Computed values

GeHfS (P4/nmm)
functional: r²SCAN+rVV10, for the best-conducting or the mean polarisation
remark: above a zero of ε1 at 1.18 eV that is too damped to count
ħω_p of the lowest plasmon (most conductive polarisation or polarisation average): 20.51 eV

NiTa2Te5 (Cmcm)
functional: r²SCAN+rVV10
average volume per atom: 26.9 A^3/atom

HfS3Sn (R-3)
functional: r²SCAN+rVV10
average volume per atom: 24.2 A^3/atom
expt.: HfS3Sn (Pnma): volume = 23.42 Å³/atom (diffraction)

NaNdO6Ti2 (P-1)
functional: r²SCAN
remark: without LO-TO splitting
highest optical phonon frequency at Γ: 871 cm^-1